Pb2CdO2Cl2 in C2/m / rVV10 / volume per atom 22.1 A^3/atom
Na$_{3}$Sr$_{3}$AsSb$_{2}$ in No. 189 / DFT-LDA (remark: without LO-TO splitting) / highest phonon wavenumber at q = 0 (without LO–TO splitting) 210 cm-1
CdCl$_{2}$ in No. 136 / hybrid DFT (HSE06) / crystal density 3.925 g/cm^3 / mean NN distance 2.620 Å / unit-cell parameter a 6.275 Å / lattice parameter c 3.940 Å / average distance from the Cd site to its 6 nearest neighbors 2.650 Å; vs observed: CdCl2 (C19, R-3m): density 4.049 g/cm³
MgCd$_{2}$S$_{2}$Se in No. 119 / hybrid DFT (HSE06) / calculated band gap E$_{g}$ 2.44 eV
Ag$_{2}$CdSnSeSTe$_{2}$ in No. 8 / PET-MAD-S 1.6 (machine-learned potential) / volume per atom 29.9 A^3/atom
HfAu$_{2}$Zn in No. 225 / DFT (r2SCAN) / volume per atom 17.5 A^3/atom
orthorhombic BaSi2 in Pnma, -2% uniaxial strain along [010] / DFT (PBEsol) / elastic strain energy 1.945 meV atom⁻¹ / applied uniaxial stress (σ > 0 for tension) -1.110 GPa
Cd$_{2}$Hg$_{4}$SOTe$_{4}$ in No. 5 / SevenNet-0+D3(BJ) (machine-learned potential) (remark: doubtful: it relaxed to a cell whose proportions differ from the given one's by over 8%; without LO-TO splitting) / highest phonon wavenumber at q = 0 (without LO–TO splitting) 338 cm-1
EuAgTeF in No. 129, on the lattice of EuAgSeF / DFT (r2SCAN) / highest spin magnetic moment among all atomic sites 6.790 μ_B
ScTi3 in Cmcm / rev-vdW-DF2 / density of electronic states g(E) within roughly 0.2 eV on either side of the Fermi level 0.933 states/eV per atom
SnGeSi in No. 12, -1.6% biaxial strain in the (100) plane / PET-OMAD-S (machine-learned potential) / volume per atom 24.7 A^3/atom
ordered Cd$_{0.8}$Hg$_{0.2}$Te in No. 160, at 8 GPa / LAK / calculated band gap E$_{g}$ 1.08 eV; vs observed: Cd0.8Hg0.2Te (alloy, F-43m) at ambient pressure: band gap 1.05 eV (300 K, optical transmission)